{"compound": "CaBi2O4", "space_group": "C2/m", "method": "OFR2", "calculated minimum direct band gap [eV]": 2.156}
{"compound": "ordered Ga0.6Al0.4Sb", "space_group": "No. 5", "method": "HSE", "calculated minimum direct band gap [eV]": 1.427, "measured": "Ga0.6Al0.4Sb (alloy, F-43m): band gap 1.16 eV (300 K, cast ingot, p-type 8.6e17 to 2.8e18 cm-3, optical)"}
{"compound": "PbGeTeO6", "space_group": "No. 149", "method": "HISS+SOC", "calculated minimum direct band gap [eV]": 4.533, "hole eff. mass (directional harmonic avg.) [m_0]": 0.594}
{"compound": "Y2PtTe", "space_group": "R-3m", "system": "(11-20) surface, 6.1 Å film", "method": "HSE", "calculated minimum direct band gap [eV]": 0.178}
{"compound": "HfWO4", "space_group": "I41md", "system": "(110) surface, 4.8 Å film", "method": "HSE", "calculated minimum direct band gap [eV]": 1.359}
{"compound": "(110) Ca2V2O7 surface", "space_group": "No. 12", "system": "film thickness 5.6 Å", "method": "HISS", "calculated minimum direct band gap [eV]": 5.692, "measured": "bulk Ca2V2O7 (P-1): band gap 2.67 eV (powder, UV-visible absorption edge)"}
{"compound": "(100) ordered In0.2Ga0.8Sb surface", "space_group": "No. 82", "system": "film thickness 4.9 Å", "method": "r²SCAN", "remark": "doubtful: the gap is so narrow that the bands may be crossed or inverted", "calculated minimum direct band gap [eV]": 0.454}
{"compound": "CaSnS2", "space_group": "P4/nmm", "system": "(100) surface, 8.1 Å film", "method": "HSE", "calculated minimum direct band gap [eV]": 2.059}
{"compound": "Rb3Na2AuSb2", "space_group": "No. 166", "method": "HISS", "calculated minimum direct band gap [eV]": 2.072, "hole eff. mass (directional harmonic avg.) [m_0]": 0.525}
{"compound": "CsIBr2", "space_group": "No. 166", "method": "GGA-PBEsol", "calculated minimum direct band gap [eV]": 2.131}
{"compound": "(100) BaAgInP2 surface", "space_group": "No. 12", "system": "film thickness 12.9 Å", "method": "HSE12", "calculated minimum direct band gap [eV]": 1.200}
{"compound": "InAl4P2As3", "space_group": "Imm2", "method": "MS2", "calculated minimum direct band gap [eV]": 1.549}
{"compound": "Na2ZrCl6", "space_group": "R-3", "system": "sheet, 4 layers", "method": "rVV10", "calculated minimum direct band gap [eV]": 3.562}
{"compound": "(010) Ga2AlB2P5 surface", "space_group": "No. 8", "system": "film thickness 7.1 Å", "method": "HSE", "calculated minimum direct band gap [eV]": 1.756}
{"compound": "AgGaP2S6", "space_group": "No. 5", "system": "two-dimensional crystal, 1L", "method": "HSE06+D3", "calculated minimum direct band gap [eV]": 2.741, "hole eff. mass (directional harmonic avg.) [m_0]": 0.971}
{"compound": "Sb2Te3", "space_group": "Fdd2", "system": "(110) surface, 9.5 Å film", "method": "HSE12", "calculated minimum direct band gap [eV]": 1.306}
{"compound": "GaMoO4F", "space_group": "P4/nmm", "system": "(100) surface, 10.2 Å film", "method": "HSE", "calculated minimum direct band gap [eV]": 4.599}
{"compound": "(11-20) Y2CF2 surface", "space_group": "No. 164", "system": "film thickness 10.9 Å", "method": "HSE03+SOC", "calculated minimum direct band gap [eV]": 1.712}
{"compound": "HgTlCl", "system": "thin film exposing the (100) face, ~9 Å thick, indexed on the ordered crystal's axes, outermost Cl replaced by F", "method": "HSE", "calculated minimum direct band gap [eV]": 2.305}
{"compound": "LiSb3O4Cl2", "space_group": "No. 38", "method": "HISS", "calculated minimum direct band gap [eV]": 3.938}
{"compound": "(100) Mg2ZnS2Se surface", "space_group": "No. 36", "system": "film thickness 11.9 Å", "method": "TM", "calculated minimum direct band gap [eV]": 2.979}
{"compound": "ThOHCl", "space_group": "No. 166", "system": "two-dimensional crystal, 1L", "method": "HSE06+D3(BJ)", "calculated minimum direct band gap [eV]": 5.576, "hole eff. mass (directional harmonic avg.) [m_0]": 1.284}
{"compound": "(100) ordered CdS0.2Te0.8 surface", "space_group": "No. 119", "system": "film thickness 4.5 Å", "method": "GGA-PBEsol", "calculated minimum direct band gap [eV]": 1.599}
{"compound": "(110) Lu2ZrO5 surface", "space_group": "No. 63", "system": "film thickness 7.6 Å", "method": "HISS+SOC", "calculated minimum direct band gap [eV]": 5.816}
{"compound": "(010) ordered InP0.5As0.5 surface", "space_group": "No. 8", "system": "film thickness 4.2 Å", "method": "HSE12", "calculated minimum direct band gap [eV]": 2.626}
{"compound": "ZnAs2F12", "space_group": "No. 2", "system": "two-dimensional crystal, 2L", "method": "rVV10", "calculated minimum direct band gap [eV]": 3.872}
{"compound": "Tl2ZnF4", "space_group": "I4/mmm", "method": "r²SCAN", "calculated minimum direct band gap [eV]": 4.040}
{"compound": "(010) In5PAsSb3 surface", "space_group": "No. 44", "system": "film thickness 4.5 Å", "method": "r²SCAN", "calculated minimum direct band gap [eV]": 1.029}
{"compound": "(11-20) In3Al2P3Sb2 surface", "space_group": "No. 160", "system": "film thickness 8.4 Å", "method": "r²SCAN", "calculated minimum direct band gap [eV]": 1.579}
{"compound": "Sr2ZnO2I2", "space_group": "I4/mmm", "system": "sheet, 1 layer", "method": "HSE06+D3", "calculated minimum direct band gap [eV]": 4.232}
{"compound": "(0001) Na3ScBr6 surface", "space_group": "No. 163", "system": "film thickness 6.5 Å", "method": "HSE", "calculated minimum direct band gap [eV]": 5.019}
{"compound": "(10-10) Ca2H3Br surface", "space_group": "No. 164", "system": "film thickness 10.0 Å", "method": "BLYP", "calculated minimum direct band gap [eV]": 2.560}